Simulation summary

Within hybrid DFT (HSE06), SnGeSi (P-1) is found to have an average volume per atom of 25.4 Å³ per atom.
Nb5C2N3 (P-6m2) was studied in hybrid DFT (HSE06), where its formation energy per atom equals -0.89 eV/atom.
Within DFT-LDA, HfRuIrAl (F-43m) is found to have a longitudinal acoustic velocity (polycrystalline average) of 5.412 km/s, an aggregate shear-wave velocity VS of 2.980 km/s and an elastic Debye temperature θD of 403.3 K.
ordered ScP0.25As0.25Sb0.5 (P2/m) was studied in WC (remark: doubtful: it includes the strain energy of another functional's geometry), where its formation energy per atom equals -1.22 eV/atom.
Within r2SCAN+rVV10, ordered In0.5Ga0.5S0.5Te0.5 (P-3m1) (-1.5% biaxial strain in the (0001) plane) (remark: doubtful: the gap is so narrow that the bands may be crossed or inverted) is found to have a computed energy gap of 0.05 eV.
Within PBEsol+SOC, CoNiCuIn (Pmmm) is found to have a net spin moment of 0.28 μ_B/atom.
Within r2SCANh, K2GaF5 (P4/mmm) (on the lattice of K2AlF5) is found to have a computed energy gap of 8.09 eV.
CuInGeO4 (I-4) was studied in DFT (r2SCAN) (remark: without LO-TO splitting), where its highest phonon wavenumber at q = 0 (without LO–TO splitting) equals 738 cm⁻¹.
ordered AgAlSe0.5S1.5 (C2) was studied in DFT (r2SCAN), where its calculated density equals 4.206 g/cm³, its average nearest-neighbor distance ⟨dNN⟩ equals 2.348 angstrom, its a equals 11.92 angstrom, its b equals 5.741 angstrom, its c-axis lattice parameter equals 5.841 angstrom and its angle β between the conventional lattice vectors a and c equals 118.5 degrees.
Within DFT (PBEsol), ordered CuInSe0.5S0.5Te (C2) is found to have a min. optical phonon freq. at Γ (imag. as negative) of 53.29 cm⁻¹.
Pd4Pt4Ag (I4/mmm) was studied in EAM (force field), where its shear modulus (VRH average) equals 59.29 GPa, its aggregate Young's modulus Y (VRH) equals 163.9 GPa, its C11 equals 314.8 GPa, its C12 equals 165.3 GPa, its C13 equals 209.7 GPa and its C33 equals 295.7 GPa.
GdOBr (P4/nmm) was studied in DFT (PBEsol) (remark: without LO-TO splitting), where its highest phonon wavenumber at q = 0 (without LO–TO splitting) equals 593 cm⁻¹.
Within hybrid DFT (HSE06), HfPt3Zr4N2 (Fmmm) is found to have a computed energy gap of 0.00 eV.
Mg3Pt2Au (P4/mmm) (+0.75% biaxial strain in the (110) plane) was studied in hybrid DFT (HSE06), where its min. optical phonon freq. at Γ (imag. as negative) equals 56.16 cm⁻¹.
Within DFT (r2SCAN), pseudocubic Si3P4 (P-43m) is found to have an a of 5.076 angstrom, a calculated density of 2.642 g/cm³, an average nearest-neighbor distance ⟨dNN⟩ of 2.271 angstrom, a minimum first-shell coordination distance d_min of Si of 2.271 angstrom and a longest Si–neighbour distance in the first coordination sphere of 2.271 angstrom. As measured, Si3P4 (P-43m) has a = 5.04 Å (nanostructure, powder X-ray diffraction).
alpha-quartz silicon dioxide (P3221) was studied in hybrid DFT (HSE06) (remark: doubtful: it includes the strain energy of another functional's geometry), where its formation energy per atom equals -2.97 eV/atom. Experimentally, it has a formation enthalpy of -217.5 kcal/mol (quartz, 298 K).
SiH3I (Pmn21) (at 4.5 GPa) was studied in HSE06+D3, where its longest H–neighbour distance in the first coordination sphere equals 1.472 angstrom and its volumetric change equals -33.31 %.
ordered MoSi0.5Ge0.5 (Cmmm) was studied in PBEsol+DMFT, where its maximum long-time d-shell magnetic moment in the paramagnetic phase equals 0.178 μB, its highest instantaneous on-site magnetic moment of the d electrons equals 1.747 μB and its mass enhancement factor equals 1.144.
Within DFT (r2SCAN), zinc-blende GaN (F-43m) (-3% uniaxial strain along [111]) is found to have an elastic strain energy of 12.52 meV per atom and a uniaxial stress (tension positive) of -11.47 GPa.
Within DFT-LDA, TaRh3 (P63/mmc) is found to have an average volume per atom of 14.0 Å³ per atom. As measured, TaRh3 (Pm-3m) has a volume of 14.38 Å³/atom (diffraction).
CsRb2BiF6 (R3) (+1% biaxial strain in the (0001) plane) was studied in hybrid DFT (HSE06), where its computed minimum direct band gap equals 6.218 eV, its elastic strain energy equals 0.652 meV per atom and its mean in-plane stress σ∥ (positive = tensile) equals 0.438 GPa.
Within SevenNet-0 (machine-learned potential), Hf2GaC (P63/mmc) is found to have a C44 of 48.35 GPa, a Poisson's ratio from the Hill-averaged bulk and shear moduli of 0.320, a longitudinal acoustic velocity (polycrystalline average) of 4.177 km/s, an aggregate shear-wave velocity VS of 2.150 km/s and an elastic Debye temperature θD of 280.5 K.
TiCu2 (Cmcm) was studied in PBEsol+SOC, where its computed energy gap equals 0.00 eV.
Within PET-MAD-S 1.6 (machine-learned potential), ordered Sn0.25Ge0.75S2 (P-4) is found to have an average volume per atom of 25.3 Å³ per atom.